PBE gives Ca2Sc5O9 (space group C2/m, #12) a volume of 12.0 Å³/atom.

PBE gives PbSn2IF5 (space group Cm, #8) a volume of 22.7 Å³/atom.

r2SCAN+rVV10 predicts that TcBr3 (space group P63/mcm, #193) has a volume of 27.7 Å³/atom. In experiments on TcBr3 (Pmmn), the volume is 26.39 Å³/atom (149 K, diffraction).

r2SCAN gives ZnSnSb2 (space group I-42d) a volume of 31.5 Å³/atom.

r2SCAN predicts that KCu2NbS4 (space group Ama2) has a volume of 23.6 Å³/atom.

r2SCAN+rVV10 predicts that Na2Al2O(BO3)2 (space group P-3) has a volume of 13.5 Å³/atom. Experimentally, Na2Al2O(BO3)2 (P-31c) has a volume of 11.78 Å³/atom (diffraction).

r2SCAN+rVV10 gives TaO2Cl2 (space group P-1, #2) a volume of 18.2 Å³/atom.

r2SCAN+U gives BaFe2O4 (space group I-4, #82) a volume of 17.3 Å³/atom. Experiment gives BaFe2O4 (Cmc21) a volume of 15.40 Å³/atom (diffraction).

r2SCAN+rVV10 predicts that InAlSb2 (space group I-42d) has a volume of 31.7 Å³/atom.

r2SCAN+U predicts that rhombohedral perovskite LaCoO3 (no spin) has a volume of 11.0 Å³/atom. In experiments on LaCoO3 (Pm-3m), the volume is 11.15 Å³/atom (diffraction).

r2SCAN gives LuYH4 (space group P4/mmm, #123) a volume of 11.0 Å³/atom.

r2SCAN+rVV10 gives TlIrTeCl2 (space group Pnma) a volume of 25.1 Å³/atom.